Computed values

When B2 YRh in Pm-3m is calculated with r²SCAN, the volume is 20.0 Å³/atom. As measured, it has a volume of 19.77 Å³/atom (diffraction).

We ran r2SCAN+rVV10 on RbPbCl3 in Cmcm and found that its largest Brillouin figure n⁷p²/ρv is 667 10⁻⁹ m² s/kg, its change of the mean refractive index with pressure is 34.65 10⁻³ per GPa, its largest stress-optic coefficient is 64.9 per TPa and its largest acousto-optic figure of merit for longitudinal sound is 67.4 10⁻¹⁵ s³/kg.